Calculated properties

At the HSEsol level, CoP2 [P21/c] shows a calculated band gap of 0.6 eV. Experimentally, CoP2 (P21/c) has a band gap of 0.34 eV (powder, temperature dependence of resistivity). At the MS2 level, gamma-Ag₂WO₄ [Fd3̄m] shows a cell length a of 9.335 Å. Experimentally, it has a = 9.335 Å (powder X-ray diffraction). According to r²SCAN0, portlandite Ca(OH)₂ has a bulk modulus K of 37 GPa. As measured, it has a bulk modulus of 39.6 GPa (trigonal portlandite (brucite group), single crystal, Brillouin spectroscopy). According to vdW-DF3-opt2, orthorhombic perovskite LaScO₃ has a cell length a of 5.786 Å, a lattice constant b of 8.071 Å and a lattice constant c of 5.665 Å. In experiments on LaScO3 (Pnma), a = 5.791, b = 8.095, c = 5.68 Å (diffraction, on the paper's own axes). At the vdW-DF-cx level, cubic HfMo₂ [Fd3̄m] shows a volume per atom of 18 A^3/atom. In the lab, it shows a volume of 18.13 Å³/atom (diffraction). According to BEEF-vdW, Bi12SiO20 [I23] has an effective isotropic shear modulus μ of 25.9 GPa, an isotropic Young's modulus of 66.5 GPa, an aggregate Poisson's ratio of 0.281, a C11 of 104 GPa, a C12 of 23.8 GPa and a C13 of 23.8 GPa. Measurements on it find a shear modulus of 33 GPa, a Young's modulus of 84 GPa, a Poisson's ratio of 0.28, a C11 of 129 GPa (sillenite) and a C12 of 30.2 GPa. At the r²SCAN+rVV10 level, Cd2Re2O7 [Fd-3m] shows a m_spin(Re) of 0.90 μB. At the LDA level, Y2Mo4O15 [P21/c] shows a volume per atom of 15 A^3/atom. In experiments on it, the volume is 15.79 Å³/atom (293 K, diffraction). According to r²SCAN+rVV10, tetragonal YAu₂ [I4/mmm] has a formation energy from the elements of -0.9 eV atom⁻¹. Experiment gives it a formation enthalpy of -253.8 kJ/mol (high-temperature direct synthesis calorimetry). According to revTPSS, monoclinic WCl₄ [C2/m] has a formation energy from the elements of -0.8 eV atom⁻¹. Experiment gives it a formation enthalpy of -448 kJ/mol, or -0.929 eV/atom (298 K). At the HSE06 level, cubic ZrW₂O₈ [P2₁3] shows a cell length a of 9.199 Å. When it is measured, a = 9.155 Å (302 K, diffraction). According to PBE0, cubic Fe₃Al₂Si₃O₁₂ [Ia3̄d] has an effective isotropic shear modulus μ of 90.1 GPa, an isotropic Young's modulus of 231 GPa, an aggregate Poisson's ratio of 0.281, a C11 of 304 GPa, a C12 of 112 GPa and a C13 of 112 GPa. As measured, it has a shear modulus of 99 GPa (almandine garnet), a Young's modulus of 241.8 GPa (almandine), a Poisson's ratio of 0.27 (almandine, 298 K, average over crystal directions), a C11 of 304.8 GPa (almandine garnet, single crystal, 293 K, natural garnet) and a C12 of 112.3 GPa (almandine garnet, single crystal, 293 K, natural garnet).